When Mg3CdIr4Rh4Al4 (P-43m) is calculated with SOGGA (remark: doubtful), the density of states within about 0.4 eV of the Fermi level is 0.362 states/eV per atom.
We ran rev-vdW-DF2 on TiSn2S2Te2Se2 (C2/m) and found that its lattice constant a is 14.15 Å, its lattice constant b is 3.706 Å, its lattice constant c is 9.157 Å, its density is 5.402 g/cm³, its mean distance to the nearest neighbour is 2.627 Å and its β of the conventional cell is 102.6 °.
When AgBi2S3Cl (P21/m) (+2% biaxial strain in the (001) plane, other dimensions held) is calculated with PBE0@PBE, the computed band gap is 2.0 eV.
When Cd6TeSe5 (P1) is calculated with WC, the density of states within about 0.4 eV of the Fermi level is 0.075 states/eV per atom.
We ran PET-OMat-S (machine-learned potential) on Cd4SnS3Se2 (I4/mmm) (at 1 GPa) and found that its volume is 22 Å³ per atom.
We ran DFT-r2SCAN on Sr2Fe2OSe2F2 (I4/mmm) (no spin) and found that its density of states within about 0.2 eV of the Fermi level is 0.929 states/eV per atom and its energy relative to the ferromagnetic start is 1543 meV per Fe atom.
We ran MACE-MPA-0 (machine-learned potential) on Hf2Pt2Co2ZnGa (P-4m2) (at 4.5 GPa) and found that its volume is 15 Å³ per atom.
We ran SevenNet-0 (machine-learned potential) on n = 2 Ruddlesden–Popper Ba3Hf2S7 (+2.4% shear strain between [110] and [001]) and found that its energy relative to the unstrained cell is 0.924 meV/atom and its shear stress is 0.457 GPa.
When Mg3MoN3 (Cmcm) (+1.6% biaxial strain in the (001) plane, other dimensions held) is calculated with DFT-PBEsol, the density of states within about 0.4 eV of the Fermi level is 0.156 states/eV per atom, the energy relative to the unstrained cell is 5.873 meV/atom and the mean in-plane stress, positive in tension is 5.030 GPa.
When Zn3Sn2Se2Te3 (C2/m) is calculated with PET-OMat-S (machine-learned potential) (remark: without LO-TO splitting), the highest zone-center phonon frequency is 228 cm⁻¹.
When BaSr2Ca3 (P4/mmm) (-2% biaxial strain in the (100) plane) is calculated with DFT-HSE06, the density of states within about 0.2 eV of the Fermi level is 1.102 states/eV per atom, the energy relative to the unstrained cell is -0.268 meV/atom and the mean in-plane stress, positive in tension is 0.001 GPa.
When RbKZnSe (F-43m) is calculated with AM05+U (remark: without LO-TO splitting), the highest zone-center phonon frequency is 107 cm⁻¹.
When NaTlHg2Sb2 (P-3m1) is calculated with MACE-MPA-0+D3(BJ) (machine-learned potential), the elastic constant C44 is 16.08 GPa, the Poisson's ratio (Hill average) is 0.302, the longitudinal speed of sound in a polycrystal is 2.317 km/s, the transverse speed of sound in a polycrystal is 1.234 km/s and the elastic Debye temperature is 136.2 K.
We ran DFT-HSE06 on U3Si (I4/mcm) and found that its volume is 19 Å³ per atom. As measured, it has a volume of 19.77 Å³/atom (diffraction).
When zircon-type ScVO4 (I41/amd) (-3.6% uniaxial strain along [001], other dimensions held) is calculated with DFT-HSE06, the onset of strong absorption (10 per μm) is 5.380 eV, the reflectance at 589 nm is 12.98 %, the refractive index at 589 nm is 2.127, the extinction coefficient at 589 nm is 0.000, the refractive index at 193 nm is 2.621 and the extinction coefficient at 193 nm is 0.968.
When Ru3MoN2 (P3m1) is calculated with r2SCAN+rVV10, the density of states within about 0.2 eV of the Fermi level is 0.717 states/eV per atom.
We ran DFT-r2SCAN on HfTa2Co3Zn6 (Cmm2) (on the lattice of HfTa2Rh3Zn6) and found that its density of states within about 0.4 eV of the Fermi level is 0.636 states/eV per atom.
When Co2Ni9As (P4/mmm) (-0.8% biaxial strain in the (001) plane) is calculated with v2-sregTM, the net magnetic moment is 0.7 μB per atom.
When Sr2OsRhO6 (R-3) is calculated with HSEsol, the computed band gap is 1.3 eV.
When C8H14O6S2 (P-1) is calculated with OFR2 (remark: doubtful: it includes the strain energy of another functional's geometry), the formation energy is -0.5 eV per atom.
We ran DFT-r2SCAN on MgZnO2 (Cm) and found that its volume is 12 Å³ per atom.
We ran WC on W2AuSe4 (Fd-3m) and found that its density of states within about 0.4 eV of the Fermi level is 1.046 states/eV per atom.
When Ni3CuAl6 (P3m1) (+2.25% shear strain between [1-100] and [0001]) is calculated with SOGGA, the computed band gap is 0.0 eV.
We ran PET-OMAD-S (machine-learned potential) on Ga4AlAs2Sb3 (Imm2) and found that its lowest optical phonon at the zone centre (negative if imaginary) is 49.25 cm⁻¹.